MnFe3Al4 (space group P4/mmm) | r2SCAN (remark: not an altermagnet) | transport spin polarization for the optimal current direction 0.00 % | largest altermagnetic splitting between spin-up and spin-down bands 0.00 eV | mean altermagnetic band splitting 0.000 eV
In2BiAs (space group I-42d) | r2SCAN | crystal density 6.43 g cm⁻³ | signed distance to the hull of all other phases (positive above) 22 meV per atom | cohesive energy 2.70 eV atom⁻¹ | total DOS at the Fermi energy 0.00 per eV per atom
Sc2Ni3Ge4 (space group Cmce, #64) | r2SCAN+DMFT at 600 K with a fixed double counting, paramagnetic | paramagnetic DMFT band gap 0.0 eV | m*/m_DFT from DMFT 1.14 | DMFT electronic specific heat coefficient per formula unit 10.7 mJ/(mol K²) | largest single-axis instantaneous local moment from dynamical mean-field theory 0.99 μB | largest screened local moment along one axis from paramagnetic DMFT 0.05 μB
murdochite-type Ni6MnO8 (space group Fm-3m, #225) | derived from the RPA on the spins' coupling (on r2SCAN+U's orbitals) | RPA stabilization energy of the lowest antiferro- or ferrimagnetic order over FM 95 meV per magnetic atom
Fe9Ga7O24 (space group P1, #1) | r2SCAN | compression modulus 191 GPa
Ti5Ga3O (space group P63/mcm) | r2SCAN | crystal density 5.94 g cm⁻³ | signed distance to the hull of all other phases (positive above) -16 meV per atom | cohesive energy 4.93 eV atom⁻¹ | total DOS at the Fermi energy 0.52 per eV per atom
Lu2Co2Cl (space group P6_3/mmc, #194) | PBEsol | shear elastic modulus 18 GPa | Young's modulus of elasticity 49 GPa
Ba3In2O6 (space group I4/mmm, #139) | HSE06 | calculated energy band gap 2.14 eV; vs measured: band gap 2.8 eV (tetragonal, powder)